Computed values

Al<sub>4</sub>C<sub>2</sub>Ge (R3m), 1.5 GPa | PBE | density of states within about 0.2 eV of the Fermi energy: 0.272 states/eV per atom
MoSSe (P6<sub>3</sub>mc) | GFN1-xTB (tight binding) (remark: doubtful: it relaxed to a cell whose proportions differ from the given one's by over 8%) | calculated band-gap energy: 1.1 eV [measured: MoSSe (Janus 1H monolayer, P3m1): optical gap = 1.75 eV (monolayer, 77 K, photoluminescence)]
WMo<sub>3</sub>Se<sub>2</sub>Te<sub>6</sub> (P3m1) | PET-OMat-S (machine-learned potential) (remark: doubtful: it includes the strain energy of another functional's geometry) | formation energy: -0.3 eV/atom
Ni<sub>7</sub>Ru (Fm-3m) | MACE-MPA-0 (machine-learned potential) | softest optical mode frequency at q = 0 (negative if unstable): 113.2 cm^-1
Sn2PO4Cl (Ama2), +1.6% biaxial strain in the (001) plane | PBEsol | longest center-to-vertex distance in the O coordination polyhedron: 1.570 Å | ε<sub>zz</sub> (z normal to the (001) plane): -0.910 %
Pt, -1.5% biaxial strain parallel to (001) | PBEsol | density of states within about 0.2 eV of the Fermi energy: 1.854 states/eV per atom | average electron speed at the Fermi level: 4.086 10⁵ m/s
rutile SnO<sub>2</sub>, uniaxially strained by -1% along [001] | HSE06@PBE | calculated minimum vertical band gap: 2.795 eV [measured: unstrained SnO2 (rutile, P42/mnm): band gap = 3.5 eV]
MnFePtNi5 (Imma) | PBEsol | mass density: 10.90 g/cm^3 | average nearest-neighbor distance: 2.469 Å | lattice parameter a: 7.115 Å | cell parameter along the b axis: 7.162 Å | c lattice constant: 7.165 Å
GeSi3O8 (P2/m) | PBEsol | m<sub>e</sub>*: 0.44 m₀
Fe<sub>2</sub>AlB<sub>2</sub> MAB phase | SevenNet-l3i5 (machine-learned potential) | cell volume per atom: 9 Å³/atom [measured: volume = 9.28 Å³/atom (diffraction)]
Pb2ZrHfO6 (Amm2) | SevenNet-l3i5 (machine-learned potential) | softest optical mode frequency at q = 0 (negative if unstable): -62.81 cm^-1
ScAuSi (P-6m2), -0.5% biaxial strain parallel to (0001) | r2SCAN | ε<sub>zz</sub> (z normal to the (0001) plane): 0.389 %
TiTaSi<sub>2</sub> (P-6m2) | LDA | cell volume per atom: 15 Å³/atom
CuZnSe<sub>2</sub> (Pmc2<sub>1</sub>) | PBE | mass density: 5.358 g/cm^3 | average nearest-neighbor distance: 2.415 Å | lattice parameter a: 3.918 Å | cell parameter along the b axis: 6.852 Å | c lattice constant: 6.622 Å | mean Se-site bond distance (CN = 4): 2.436 Å
2H-CuGaO<sub>2</sub> (P6<sub>3</sub>/mmc) | mBJ | calculated minimum vertical band gap: 2.297 eV [measured: CuGaO2 (Pna21): band gap = 1.47 eV (powder, diffuse reflectance absorption edge)]
YSc2N3 (Cmcm) | PET-OMat-S (machine-learned potential) | bulk modulus B<sub>0</sub>: 146 GPa
SrCaO2 (R-3m) | LDA (remark: doubtful: it includes the strain energy of another functional's geometry) | formation energy: -3.2 eV/atom
BiSbS<sub>3</sub>, two-dimensional (2D) nanosheet, lattice parameters set to BiSbSe<sub>3</sub> values | MACE-MPA-0+D3(BJ) (machine-learned potential) (remark: without LO-TO splitting) | highest optical phonon frequency at Γ: 300 cm^-1
1T-HfSe2 (P-3m1), -1.5% biaxial strain in the (0001) plane | PBE+D3(BJ) | cell volume per atom: 24 Å³/atom
SnSi<sub>7</sub>Ge<sub>8</sub> (P-4m2) | PBEsol | formation energy: 0.0 eV/atom
WS<sub>3</sub> (Imma) | PBEsol | lattice parameter a: 6.711 Å | cell parameter along the b axis: 8.151 Å | c lattice constant: 5.501 Å | mass density: 6.181 g/cm^3 | average nearest-neighbor distance: 2.296 Å | distance from tungsten to the closest atom in its first coordination shell: 2.339 Å
Au, 16 GPa | PBE | calculated band-gap energy: 0.0 eV [measured: Au (Fm-3m) at ambient pressure: band gap = 0 eV (a metal, no gap)]
L10 PdPt (P4/mmm) | WC | calculated band-gap energy: 0.0 eV
GeSi<sub>2</sub>N<sub>4</sub> (P2<sub>1</sub>/m), +1.6% biaxial strain parallel to (001) | PET-MAD-S 1.6 (machine-learned potential) | cell volume per atom: 11 Å³/atom
hcp Pd (P63/mmc) | r2SCAN | softest optical mode frequency at q = 0 (negative if unstable): 62.56 cm^-1
Ga2NP (P3m1), +2.4% uniaxial strain along [0001], other dimensions held | r2SCAN | average nearest-neighbor distance: 2.085 Å | distance from nitrogen to the closest atom in its first coordination shell: 1.982 Å | longest center-to-vertex distance in the N coordination polyhedron: 2.111 Å
Ca<sub>3</sub>Pb (Pm-3m), +2% biaxial strain parallel to (110) | LDA | cell volume per atom: 30 Å³/atom
2H-SiGe | PBEsol | cell volume per atom: 21 Å³/atom
CsGaS2-mC16 (C2/c), -1.2% biaxial strain in the (001) plane | RPBE | total energy per atom referenced to zero strain: 0.582 meV atom⁻¹ | mean biaxial stress (tension positive): -0.220 GPa
alpha-MoB<sub>2</sub> (P6/mmm) | PET-OMAD-S (machine-learned potential) (remark: without LO-TO splitting) | highest optical phonon frequency at Γ: 851 cm^-1
GeSi<sub>9</sub> (R3m) | PET-OMAD-S (machine-learned potential) | softest optical mode frequency at q = 0 (negative if unstable): 64.36 cm^-1
Sc<sub>3</sub>In<sub>2</sub>N<sub>5</sub> (R-3m), +3% biaxial strain parallel to (0001) | PET-MAD-S 1.6 (machine-learned potential) | total energy per atom referenced to zero strain: 27.73 meV atom⁻¹ | mean biaxial stress (tension positive): 11.98 GPa